Calculated properties

Crystal, Space group, Case, measured, Functional, Result
SnO2, P42/nmc, -, "SnO2 (cassiterite, P42/mnm): density 6.99 g/cm³ (gem-quality mineral)", r²SCAN, density 7.318 g/cm³; mean distance to the nearest neighbour 2.019 Å; lattice constant a 3.549 Å; lattice constant c 5.429 Å; mean distance from the Sn site to its 4 nearest neighbours 2.019 Å
Sb5Al3P4As4, P1, -, -, PBEsol, density 4.750 g/cm³; mean distance to the nearest neighbour 2.502 Å; lattice constant a 3.921 Å; lattice constant b 8.192 Å; lattice constant c 13.12 Å; mean distance from the Sb site to its 4 nearest neighbours 2.819 Å
Sr2FeBiO6, P4/mmm, -, -, r²SCAN, density 6.546 g/cm³; mean distance to the nearest neighbour 2.151 Å; lattice constant a 4.085 Å; lattice constant c 8.149 Å; mean distance from the Bi site to its 6 nearest neighbours 2.064 Å
cubic PbCsF3, -, -, "density 6 g/cm³, a = 4.8 Å (diffraction)", PBEsol, density 5.928 g/cm³; mean distance to the nearest neighbour 2.604 Å; lattice constant a 4.809 Å; mean distance from the F site to its 2 nearest neighbours 2.405 Å
CuSnO3, R32, -, -, PBEsol, density 6.800 g/cm³; mean distance to the nearest neighbour 2.029 Å; lattice constant a 5.227 Å; lattice constant c 14.26 Å; mean distance from the Cu site to its 6 nearest neighbours 2.113 Å
InBP2, P-4m2, -, -, r²SCAN, density 4.366 g/cm³; mean distance to the nearest neighbour 2.223 Å; lattice constant a 3.593 Å; lattice constant c 11.05 Å; mean distance from the B site to its 4 nearest neighbours 2.087 Å
FePdCo, P-3m1, -, -, PBEsol, density 9.927 g/cm³; mean distance to the nearest neighbour 2.520 Å; lattice constant a 2.625 Å; lattice constant c 12.40 Å; mean distance from the Fe site to its 12 nearest neighbours 2.574 Å
HgZnIn4O8, F-43m, -, -, PBE, density 7.171 g/cm³; mean distance to the nearest neighbour 2.165 Å; lattice constant a 9.245 Å; mean distance from the Hg site to its 4 nearest neighbours 2.244 Å
zinc blende BP, F-43m, "biaxial ε∥ = +1.5%, (001) plane", unstrained BP (F-43m): density 2.9 g/cm³, PBE, density 2.881 g/cm³; mean distance to the nearest neighbour 1.985 Å; shortest distance from B to its first shell of neighbours 1.985 Å; longest distance from B to its first shell of neighbours 1.985 Å; strain normal to the (001) plane -0.647 %
Hg2GeSe4, Ama2, -, "Hg2GeSe4 (low-temperature tetragonal, I-4): density 7.231 g/cm³ (calculated from lattice parameters, X-ray)", LDA, density 7.212 g/cm³; mean distance to the nearest neighbour 2.467 Å; lattice constant a 7.897 Å; lattice constant b 7.865 Å; lattice constant c 11.71 Å
ZrWSi2O8, Pm, -, -, PBE, density 6.321 g/cm³; mean distance to the nearest neighbour 1.863 Å; lattice constant a 4.592 Å; lattice constant b 2.806 Å; lattice constant c 9.365 Å; β of the conventional cell 90.39 °
Ni6PtMn, P4/mmm, -, -, PBEsol, density 11.12 g/cm³; mean distance to the nearest neighbour 2.486 Å; lattice constant a 3.552 Å; lattice constant c 7.124 Å; mean distance from the Mn site to its 12 nearest neighbours 2.489 Å
hcp Ir, P63/mmc, -, Ir (Fm-3m): density 22.4 g/cm³ (from specific gravity), PBEsol, density 22.56 g/cm³; mean distance to the nearest neighbour 2.707 Å; lattice constant a 2.722 Å; lattice constant c 4.408 Å; shortest distance from Ir to another atom 2.707 Å
AlTi, P4/nmm, -, AlTi (P4/mmm): density 3.91 g/cm³, r²SCAN, density 3.806 g/cm³; mean distance to the nearest neighbour 2.829 Å; lattice constant a 2.829 Å; lattice constant c 8.158 Å; mean distance from the Ti site to its 14 nearest neighbours 3.026 Å
AlBP2, P-6m2, -, -, PBE+D3(BJ), density 2.853 g/cm³; mean distance to the nearest neighbour 2.116 Å; lattice constant a 3.259 Å; lattice constant c 25.25 Å; mean distance from the P site to its 3 nearest neighbours 2.164 Å
Cd3ZnS3Se, Imm2, -, -, PBEsol, density 4.993 g/cm³; mean distance to the nearest neighbour 2.424 Å; lattice constant a 8.148 Å; lattice constant b 8.173 Å; lattice constant c 11.54 Å